AlGaP2Te4Se4 (P1, triclinic), uniaxially strained by +0.5% along [100]; rev-vdW-DF2; calculated smallest direct gap 0.763 eV
SrAuO2 (C2/m, monoclinic), uniaxially strained by -1% along [010]; DFT (PBEsol); calculated smallest direct gap 1.716 eV
YRhH6 (R-3m, rhombohedral); DFT (PBEsol); calculated smallest direct gap 1.843 eV
C16H4Cl4N4 (P-1), at 1 GPa; DFT (r2SCAN); calculated smallest direct gap 1.771 eV
Zr3Si2GeN8 (Cm), at 10 GPa; evGW0@r²SCAN; calculated smallest direct gap 1.287 eV
anatase TiO2 (I41/amd, tetragonal), uniaxially strained by -1.5% along [100]; hybrid DFT (HSE06); calculated smallest direct gap 4.094 eV; median energy of the optical transitions 8.097 eV; energy relative to the unstrained cell 2.079 meV/atom; uniaxial stress, positive in tension -3.792 GPa [measured: unstrained TiO2 (anatase, I41/amd): smallest direct gap = 3.98 eV (experiment quoted from earlier work)]
orthorhombic BeSiN2 (Pna21), -2.4% uniaxial strain along [010]; HSE06@PBE; calculated smallest direct gap 6.625 eV
Ba3PbO5 (P-43m); DFT-LDA; calculated smallest direct gap 0.663 eV
Ge2S3H2 (R-3, rhombohedral), pressure: 6 GPa; RS-DDH; calculated smallest direct gap 3.301 eV
B3 BeSe, -3% equibiaxial strain in (111); DD-PBE0; calculated smallest direct gap 5.250 eV [measured: unstrained BeSe (zincblende, F-43m): smallest direct gap = 5.5 eV (direct gap at zone centre)]
C14H14Cl2N2OZn (P-1); r²SCANh; calculated smallest direct gap 2.602 eV
YLuSi2O7 (C2, monoclinic), fixed YLuGe2O7 cell; mBJ; calculated smallest direct gap 6.807 eV
LiAg2SbSe4 (P-42m); hybrid DFT (HSE06); calculated smallest direct gap 2.043 eV; hole mass (harmonic mean over directions) 0.921 m_e
ScNbF8 (Amm2, orthorhombic); GW (G₀W₀@PBEsol); calculated smallest direct gap 8.180 eV; median energy of the optical transitions 13.91 eV
Ga4SiC4 (P63mc, hexagonal), +1.5% equibiaxial strain in (0001); TASK; calculated smallest direct gap 2.322 eV
CdSnCl6 (R-3, rhombohedral), fixed CdRhCl6 cell; hybrid DFT (HSE06); calculated smallest direct gap 3.537 eV; median energy of the optical transitions 9.807 eV
Na2SeS (P63mc, hexagonal), (10-10) plane strained biaxially by +1.6%, remaining dimensions unchanged; vdW-DF2; calculated smallest direct gap 0.877 eV
W3Se2Te4 (P-6m2, hexagonal); DFT-LDA; calculated smallest direct gap 0.386 eV
Rb8SeSTe2 (P2/m); r²SCAN+rVV10; calculated smallest direct gap 2.045 eV
SrO2 (Pnma), +1.6% biaxial strain in the (001) plane; DFT-LDA; calculated smallest direct gap 2.768 eV
C2H9N5S7 (P-1, triclinic); HSE06+D3(BJ); calculated smallest direct gap 1.641 eV
3R-CuCNS, -1% equibiaxial strain in (10-10); hybrid DFT (HSE06); calculated smallest direct gap 3.550 eV [measured: CuCNS (rhombohedral beta-CuCNS, R3m): smallest direct gap = 3.84 eV (film, UV-vis absorption)]
AuRhGeS4 (Imma); LC-ωPBE; calculated smallest direct gap 5.712 eV; median energy of the optical transitions 9.143 eV
spinel CdAl2O4 (Fd-3m), at 4 GPa; MN12-SX; calculated smallest direct gap 4.701 eV; hole mass (harmonic mean over directions) 0.812 m_e
HfAlCN (P3m1, trigonal); OFR2 (remark: doubtful: the gap is so narrow that the bands may be crossed or inverted); calculated smallest direct gap 0.302 eV
BaPd2S4 (P21/m, monoclinic), (001) plane strained biaxially by +1.6%, remaining dimensions unchanged; GW (G₀W₀@PBE); calculated smallest direct gap 1.772 eV
Sr4Cu4AsPBi2 (P-6m2); M05-2X; calculated smallest direct gap 2.559 eV
SnZnSSe (P3m1, trigonal), +1% equibiaxial strain in (0001); DD-RSH-CAM; calculated smallest direct gap 1.649 eV
Sr2CdBi2 (Cmc21, orthorhombic); DFT-LDA (remark: doubtful: the gap is so narrow that the bands may be crossed or inverted); calculated smallest direct gap 0.067 eV
FrNa2LiCu2P2 (C2/m), at 3 GPa; hybrid DFT (HSE06); calculated smallest direct gap 1.058 eV; median energy of the optical transitions 3.893 eV
Nb2MoO8 (Cmm2, orthorhombic), uniaxially strained by -3.6% along [010]; GW (G₀W₀@r²SCAN); calculated smallest direct gap 3.308 eV
Ag2MgSnSTe3 (Cc, monoclinic); hybrid DFT (HSE06); calculated smallest direct gap 0.860 eV